{"formula": "In3GaSe4", "sg": "Cm", "case": "Pb substituting for In (site 3 of 3), 1 in 12", "xc": "HSE06+D3(BJ)", "calculated widest gap near the Fermi level [eV]": 0.227, "calculated gap between filled and empty levels [eV]": 0.000}
{"formula": "Cs₂Bi₂O₅ (cesium bismuth oxide)", "sg": "P1", "case": "N at the O position (site 5 of 5), x_N = 20%", "xc": "MS0", "remark": "doubtful: the result may have an error that comes from the set-up or the analysis", "calculated widest gap near the Fermi level [eV]": 1.296}
{"formula": "SrBi₂TiO₆ (strontium bismuth titanium oxide)", "sg": "R3", "case": "N at the O position (2-fold site), x_N = 8.33%", "xc": "HSE06 hybrid DFT", "calculated widest gap near the Fermi level [eV]": 2.840, "calculated gap between filled and empty levels [eV]": 0.000}
{"formula": "Cs₂Ni₃S₄ (cesium nickel sulfide)", "sg": "P6₃/mmc", "case": "Se at the S position (site 1 of 2), 1-in-16 replacement", "xc": "DD-r²SCANH", "calculated widest gap near the Fermi level [eV]": 2.482, "calculated gap between filled and empty levels [eV]": 2.482}
{"formula": "Fr₂NaRhF₆ (francium sodium rhodium fluoride)", "sg": "Fm3̄m", "xc": "HSE06 hybrid DFT", "calculated widest gap near the Fermi level [eV]": 4.396, "calculated gap between filled and empty levels [eV]": 4.396}
{"formula": "ordered Hg₀.₂₅Zn₀.₇₅S", "sg": "Pm", "case": "neutral S vacancy defect (site 3 of 8), 32-atom supercell", "xc": "r²SCAN0", "calculated widest gap near the Fermi level [eV]": 2.981, "calculated gap between filled and empty levels [eV]": 2.981}
{"formula": "cubic In₂Ge₂O₇", "case": "Te at the Ge position, 1-in-8 replacement", "xc": "HSE06 hybrid DFT", "calculated widest gap near the Fermi level [eV]": 2.025, "calculated gap between filled and empty levels [eV]": 2.025, "experiment": "undoped In2Ge2O7 (C2/m): band gap = 4.43 eV"}
{"formula": "wurtz-stannite Ag₂CdSiS₄", "case": "vanadium at the Ag position, 1-in-8 replacement", "xc": "OFR2", "calculated widest gap near the Fermi level [eV]": 0.629, "calculated gap between filled and empty levels [eV]": 0.000, "experiment": "undoped Ag2CdSiS4 (Pmn21): band gap = 2.56 eV (powder, diffuse reflectance)"}